DFT results

r²SCAN run on LaGaTe3 [#156], atomically thin sheet, 1-layer (remark: doubtful) finished: WF = 4.73 eV
r²SCAN+D3(BJ) run on 2H-WS2 [P63/mmc], sheet, 4 layers finished: IP = 5.29 eV; vs measured: WS2 (R3m): ionisation energy = 5.74 eV (film, 1 layer)
GGA-PBEsol run on Sc3In2GaN6 [C2/m] finished: bulk modulus K = 201 GPa
LDA run on bcc In, (111) slab, slab thickness = 8.8 Å (remark: doubtful) finished: DOS(EF) = 0.319 states/eV per atom
GGA-PBEsol run on CoNi2Cu2 [I4/mmm] finished: density of states N(E) averaged over approximately EF ± 0.2 eV = 1.331 states/eV per atom, spin polarization near EF = -67.14 %, maximum local spin moment = 1.642 μB
HSE06@PBE run on 1T-SnSe2 [P-3m1], sheet, 2 layers finished: IP = 6.37 eV
GGA-PBEsol run on ordered In0.5Ga0.5AlO3 [#146], indium-site lead, substitution level 1/4 finished: a = 5.065 angstrom, cell length c = 13.44 angstrom, average distance from the dopant site to its 6 nearest neighbors = 2.312 angstrom, relative change in mean atomic volume = 1.329 %
PBE+D3 run on InGaSe2 [Cm], sheet, 1 layer finished: theoretical direct band gap = 1.875 eV
GGA-PBE run on ordered In0.5Ga0.5As0.5Sb0.5 [#160] finished: volume = 29.7 Å³ per atom
r²SCAN run on ordered Hf0.5Zr0.5STe, sulfur-site arsenic (next to 2 Hf and 1 Zr) in a sheet, substitution level 1/12 (remark: doubtful: the k-mesh, or the interpolation on it, may be too coarse) finished: WF = 5.15 eV
r²SCAN run on NaAu3 [#225] (remark: doubtful: the cell and its end members may not have kept one structure) finished: mixing enthalpy (reference states: Au and Na, both in space group Im-3m) = -179.0 meV per atom
LDA run on Mg2PCl [#187], (11-20) slab, slab thickness = 9.0 Å finished: theoretical direct band gap = 1.498 eV